Simulation summary

## NiTc3 (space group No. 194), (10-10) surface
DFT (r2SCAN) results
remark: on (10−10), next to Tc
r2SCAN activation energy for dissociation of adsorbed H2O: 0.56 eV
r2SCAN dissociative adsorption energy of H2O (adjacent fragments): -1.19 eV
r²SCAN transition state energy for dissociative chemisorption of H2O: -0.156 eV

## Zr4GaN3 (space group No. 194), (10-10) surface
RPBE results
adsorption energy of atomic hydrogen at the GGA-RPBE level: -0.59 eV
RPBE-calculated adsorption energy E_ads for OH: -1.768 eV
relative adsorption energy Ead(H) − Ead(OH) at the RPBE level: 1.17 eV

## PbSi3 (space group P-4m2)
DFT (r2SCAN) results
elastic shear modulus: 44 GPa
E: 110 GPa

## MgZrO3 (space group R3c), interstitial F
r2SCAN, against HSE06's band edges results
EC − ED: 4.19 eV
acceptor level above the VBM: 2.27 eV
ionisation energy of the defect's deepest level with respect to the closer band edge: 2.27 eV

## CsP5 (space group Pmc21), (010) surface
r2SCAN+rVV10 results
surface energy γ: 0.23 J/m2

## MoIr3 (space group P63/mmc), (10-10) surface
DFT (r2SCAN) results
surface energy γ: 3.06 J/m2

## R-phase Al30Mg23, (10-11) surface
RPBE results
adsorption energy of atomic hydrogen at the GGA-RPBE level: -0.16 eV

## GaMgCuTe3 (space group No. 8), (11-2) surface
r2SCAN+rVV10 results
surface energy γ: 0.53 J/m2

## WTe3O12 (space group P-1)
r2SCAN+rVV10 results
formation enthalpy: -1.33 eV per atom

## V8ZnCa7O16 (space group No. 12)
hybrid DFT (HSE06) results
volume: 11.3 Å3/atom

## ZrTaN (space group P4/nmm)
RPA on RPBE's orbitals, for r2SCAN's lowest face results
RPA surface energy: 2.09 J/m2

## Mn2TaSe6 (space group P-31m)
hybrid DFT (HSE06) results
calculated Eg: 0.00 eV

## Hf2PSe2 (space group No. 166)
optB86b-vdW results
total magnetic moment per atom: 0.00 μB/atom

## PrIr2B2 (space group Fddd)
DFT (r2SCAN) results
incompressibility: 202 GPa

## KPb2C2O6F (space group No. 194)
hybrid DFT (HSE06) results
calculated minimum direct band gap: 4.91 eV
lab value: band gap = 3.9 eV (UV-vis absorption edge)

## VTi15O24 (space group No. 1)
DFT (r2SCAN) results
incompressibility: 230 GPa